YAlO3 (P3m1) was studied in GGA-PBEsol, where its calculated energy gap equals 2.73 eV. Within PBE0, AlAuTeSe (No. 25) (under 6 GPa pressure) (remark: doubtful: the step to a band edge, which was taken from another method's bands, may not hold here) is found to have a calculated energy gap of 0.35 eV. NaBiSe2 (P4/mmm) was studied in HSE, where its calculated energy gap equals 0.00 eV. Hf₃SnO₄H₆ (No. 225) (under 12 GPa pressure) was studied in PBE0@PBE, where its calculated energy gap equals 2.52 eV. WTa₃C₄ (No. 166) was studied in rev-vdW-DF2, where its calculated energy gap equals 0.00 eV. Ge₅Si₉ (No. 160) ((10-10) in-plane biaxial strain of +1%) was studied in HSE03, where its calculated energy gap equals 0.63 eV. Within PBE+U, ZrMnO₃ (No. 161) is found to have a calculated energy gap of 3.67 eV. A sheet of GeTe was studied in HSE, where its calculated energy gap equals 1.16 eV. VFeS₂Se₂ (No. 187) was studied in GGA-PBE, where its calculated energy gap equals 0.00 eV. Within r²SCAN, SnGeBi₂Te₅ (No. 160) ([1-100]–[0001] shear strain: +4.5%) (remark: doubtful: the k-points may have missed a band edge, or a crossing of bands) is found to have a calculated energy gap of 0.32 eV. When ZnS (F-43m) is measured, the band gap is 3.7 eV (zinc blende). zincblende zinc(II) sulfide (No. 216) was studied in PBE0@PBE, where its calculated energy gap equals 4.15 eV. In experiments on Bi (R-3m), the smallest direct gap is 0.01 eV (semimetal, gap at L point, approximate). Within r²SCAN+SOC, rhombohedral Bi (R-3m) (remark: doubtful: so small a gap may close between the k-points) is found to have a calculated energy gap of 0.03 eV. Al₂CuRu (No. 123) was studied in GGA-PBEsol, where its calculated energy gap equals 0.00 eV. IrMo₃O₈ (No. 148) ((0001) in-plane biaxial strain of -0.8%) was studied in GGA-PBE, where its calculated energy gap equals 0.00 eV. Within GGA-PBEsol, a 2D sheet of BiInSTe₂ is found to have a calculated energy gap of 0.52 eV. TiZr₂HfSi₄ (No. 25) was studied in SCAN, where its calculated energy gap equals 0.00 eV. Bi2O2Se (R3m) (on the lattice of Bi2O2Te) was studied in LDA, where its calculated energy gap equals 1.24 eV. As measured, unstrained ZnGeN2 (Pna21) has a band gap of 3.42 eV (powder). Within GGA-PBE, ZnGeN2 (P21/c) (-1% uniaxial strain along [100]) is found to have a calculated energy gap of 1.50 eV. Ga₂PN (No. 115) (under 8 GPa pressure) was studied in HSE06+D3(BJ)-ATM, where its calculated energy gap equals 0.36 eV. Within HSE, hafnyl fluoride (HfOF₂) (No. 123) (under 3 GPa pressure) is found to have a calculated energy gap of 5.58 eV. In the lab, HfO2 (monoclinic, P21/c) shows a band gap of 5.8 eV. anatase hafnium dioxide (No. 141) was studied in mBJ, where its calculated energy gap equals 6.06 eV. Ir₈NbTa₃ (No. 156) was studied in WC, where its calculated energy gap equals 0.00 eV. Within PBE0@PBE, α-hafnium nitride bromide (under 8 GPa pressure) is found to have a calculated energy gap of 3.94 eV. PdPtSi₂ (No. 31) (uniaxial strain ∥ [100]: -4.5%, transverse dimensions constant) was studied in GGA-PBE, where its calculated energy gap equals 0.00 eV.